HfZr4Zn5 (P4/mmm) | HSE (remark: doubtful: it includes the strain energy of another functional's geometry) | energy of formation: -0.28 eV per atom
LiLaGe2 (Pnma), As substitutional on Ge (As(Ge)) (4-fold site), sublattice concentration 1/16 | HISS | density of states within about 0.4 eV of the Fermi level: 0.218 states/eV per atom
BaZn3Al4 (P4/mmm), Si substitutional on Al (Si(Al)), sublattice concentration 1/16 | r2SCAN+rVV10+SOC (remark: doubtful) | substitution energy: 0.35 eV
NaSr2LaS4 (P2/m), neutral La-on-Sr antisite (site 2 of 2), 32-atom cell, from the pure elements | N12 (remark: doubtful: it includes the strain energy of another functional's geometry) | defect formation energy: -0.23 eV
Mg2Si (Fm-3m) | GGA-PBEsol | energy of formation: -0.15 eV per atom [expt.: formation enthalpy -67 kJ/mol]
zinc tungsten oxide (ZnWO4) (P21/c), (001) surface plane, 7.7 Å thick film | vdW-DF3-opt1 | ionization potential: 7.31 eV
TaNbAsP (Cm) | r²SCAN | volume: 16.6 Å³ per atom
orthorhombic calcium metagermanate perovskite(001) surface, 10.5 Å thick film | vdW-DF | calculated band gap: 1.64 eV
Co4NiAl5 (P4/mmm), (110) surface, 8.0 Å film | HISS | calculated band gap: 0.00 eV
CrIr2Zn (P4/mmm), neutral Zn on the Cr site (Zn(Cr)), 32-atom simulation cell, with respect to the elemental phases | r²SCAN | defect formation energy: 0.67 eV
ilmenite-type ZnGeO3 (R-3), Ag substituting for Ge, 1 in 8 | LDA | calculated widest gap near the Fermi level: 1.169 eV | calculated gap between filled and empty levels: 0.000 eV
Ag2ClBr(110) surface (I-42d), 10.6 Å thick film | r²SCAN | mean distance to the nearest neighbour: 2.557 Å | distance between the film's outermost nuclei: 8.702 Å | shortest distance between two atoms: 2.486 Å
CrPtNi3(100) surface (C2/m), 19.0 Å thick film | MACE-MPA-0 (machine-learned potential) | surface energy: 2.32 J/m²
ZrNbSb (Pnma) | r²SCAN | density of states within about 0.4 eV of the Fermi level: 0.456 states/eV per atom
orthorhombic MnCoGe | r²SCAN | density of states within about 0.4 eV of the Fermi level: 0.310 states/eV per atom | spin polarisation near the Fermi level: 17.09 % | largest spin moment on one atom: 3.603 μB [expt.: ordered moment 3.54 μB (for Mn, 1.2 K, neutron powder diffraction)]
Zr6RuBi2 (P31m) | r2SCAN+SOC | density of states within about 0.4 eV of the Fermi level: 0.861 states/eV per atom
ScHfSn, (100) surface slab, ~8 Å slab cut parallel to {110} of the tetragonal parent structure, with Lu occupying the outermost Sc sites | HSE12 | calculated band gap: 0.00 eV
ScTa2VRu4 (P4/mmm) | r²SCAN | net moment: 0.23 μB per atom
HfNbTi3C5(110) surface (I4mm), 4.4 Å thick film | GGA-PBEsol | surface energy: 1.97 J/m²
KYSiS4 (P21), Ba substitutional on Y (Ba(Y)), sublattice concentration 1/4 | r2SCAN+D3(BJ) | substitution energy: 2.35 eV
CoNi6Cu (P4/mmm), Pd substitutional on Ni (Pd(Ni)) (next to 4 Co and 8 Ni), sublattice concentration 1/24 | r²SCAN | density of states within about 0.4 eV of the Fermi level: 1.004 states/eV per atom | spin polarisation near the Fermi level: -70.84 % | net spin moment of the cell: 23.47 μB | largest spin moment on one atom: 2.099 μB
CuBiSeTe (R-3m), sheet, 1 layer | rev-vdW-DF2 | energy of formation: -0.13 eV per atom
V3Ru (Fm-3m), neutral vanadium vacancy (Vac(V)) (next to 4 Ru and 4 V), 32-site supercell, μ_Ru at the Ru-rich limit | r²SCAN (remark: doubtful) | defect formation energy: 3.16 eV
CuCdAlS3(010) surface (Cm), 7.6 Å thick film | vdW-DF2 | electron affinity: 3.81 eV
In4Ga4S3Se5 (P3m1), neutral S on the Se site (S(Se)) (site 1 of 5), 48-atom simulation cell, with respect to the elemental phases | r2SCAN+D3(BJ) | defect formation energy: -0.31 eV
Ti2InS(11-20) surface (R3m), 10.0 Å thick film | r²SCAN | density of states within about 0.2 eV of the Fermi level: 0.684 states/eV per atom
V7Cr (I4/mmm) | LDA | density of states within about 0.4 eV of the Fermi level: 1.528 states/eV per atom
VAgAl2 (P4/mmm) | vdW-DF-C09 (remark: doubtful: it includes the strain energy of another functional's geometry) | energy of formation: -0.13 eV per atom
wolframite-type ScTaO4 (P2/c), Hf substituting for Sc, 1 in 4 | HSE (remark: doubtful) | net spin moment of the cell: 0.500 μB | largest spin moment on one atom: 0.172 μB
Cr2Co(001) surface (I4/mmm), 11.1 Å thick film | optB88-vdW (remark: doubtful: it includes the strain energy of another functional's geometry) | surface energy: 3.65 J/m²
Mo2IrCo (P4/mmm), Mn substitutional on Co (Mn(Co)), sublattice concentration 1/8 | r2SCAN+rVV10 | density of states within about 0.4 eV of the Fermi level: 0.722 states/eV per atom
Ba2SrSb2(11-20) surface (P-3m1), 8.6 Å thick film | GGA-PBEsol | calculated band gap: 0.40 eV